Simulation summary

Q: What does LDA give for discandium carbide (Sc2C) (space group #58)?
A: The mean density of states in a window of roughly ±0.2 eV centred on EF is 1.095 states/eV per atom and the energy per atom referenced to the R-3m structure is 71.24 meV per atom.

Q: What does LDA give for VWPt2 (space group #65)?
A: The mean density of states in a window of roughly ±0.2 eV centred on EF is 0.823 states/eV per atom and the Fermi-surface average of vF is 3.807 10⁵ m/s.

Task: estimate the PBEsol result for ZrAgGa2 (space group #123).
Answer: mean density of states in a window of roughly ±0.2 eV centred on EF 0.351 states/eV per atom, Fermi-surface average of vF 6.280 10⁵ m/s, Hill shear modulus 57.54 GPa, Young's modulus (Voigt–Reuss–Hill average) 148.4 GPa, c11 175.6 GPa and c12 87.98 GPa

Q: What does r2SCAN give for CaCu2 (space group #74) (on the lattice of CaAu2)?
A: The mean density of states in a window of roughly ±0.2 eV centred on EF is 0.398 states/eV per atom.

Task: estimate the r²SCAN+SOC result for TaTi3CN (space group #8).
Answer: mean density of states in a window of roughly ±0.2 eV centred on EF 0.707 states/eV per atom

Q: What does rMS-RPBEl give for ordered Mg0.6Zn0.2Cd0.2 (space group #44) (at 2 GPa)?
A: The mean density of states in a window of roughly ±0.2 eV centred on EF is 0.301 states/eV per atom.

Experimentally, unstrained In (I4/mmm) has a plasma energy of 10.9 eV (unrestricted Drude plus two-Lorentz fit).
Q: What does MGGAC give for face-centered tetragonal indium (+1.6% uniaxial strain along [110])?
A: The mean density of states in a window of roughly ±0.2 eV centred on EF is 0.417 states/eV per atom, the Fermi-surface average of vF is 16.39 10⁵ m/s, the directionally averaged bare plasma frequency is 10.64 eV and the ρ0λ averaged over transport directions is 7.309 10⁻¹⁶ Ω m².

Task: estimate the r2SCAN result for L12 Ni3Ge (+1.6% uniaxial strain along [111], other dimensions held).
Answer: mean density of states in a window of roughly ±0.2 eV centred on EF 0.596 states/eV per atom, Fermi-surface average of vF 1.497 10⁵ m/s, ΔE vs. the undeformed cell 3.181 meV per atom and uniaxial tensile stress (negative in compression) 5.598 GPa